Calculated properties

r2SCAN run on TaNbV2O10 (Pm) (remark: doubtful) finished: cell parameter a = 5.122 Å
PBE run on PtSi, slab cut parallel to the (010) plane, ca. 7 Å thick finished: cell parameter a = 5.656 Å, unit-cell parameter b = 5.993 Å, average nearest-neighbour interatomic distance = 2.396 Å, vertical distance between the top and bottom atoms = 5.423 Å
PBEsol run on tetragonal LaAlTe₃ (I4̄m2, No. 119), substitutional Sr on the La site (Sr_{La}), 1 out of 5 finished: cell parameter a = 4.386 Å, c-axis lattice parameter = 18.91 Å, average distance from the dopant site to its 6 nearest neighbors = 3.194 Å, ΔV/V (per-atom volumes) = 0.661 %
PBE+D3(BJ) run on tetragonal SnCuO₂ (P4mm, No. 99) finished: cell parameter a = 3.846 Å, c-axis lattice parameter = 4.136 Å, ρ_calc = 5.814 g/cm^3, average nearest-neighbour interatomic distance = 2.031 Å, average interlayer distance d = 4.136 Å
r2SCAN run on L12 YAl₃, substitutional Ca on the Y site (Ca_{Y}), Ca doping level: 12.5% finished: cell parameter a = 4.247 Å, average distance from the dopant site to its 12 nearest neighbors = 3.001 Å, ΔV/V (per-atom volumes) = 0.304 %
PBE+D3(BJ) run on monoclinic ordered Hf₀.₇₅Zr₀.₂₅S₁.₂₅Se₀.₇₅ (Pm, No. 6) finished: cell parameter a = 6.336 Å, unit-cell parameter b = 3.659 Å, c-axis lattice parameter = 11.75 Å
PBE run on monoclinic GaAl₅P₅As (Cm, No. 8) finished: cell parameter a = 17.07 Å, unit-cell parameter b = 3.921 Å, c-axis lattice parameter = 7.841 Å, lattice parameter β (conventional cell) = 103.3 deg
PBE run on tetragonal Zr₃GeO₈ (I4̄2m, No. 121) finished: cell parameter a = 5.049 Å, c-axis lattice parameter = 10.58 Å; vs experiment: a = 5.005, c = 10.452 Å (diffraction)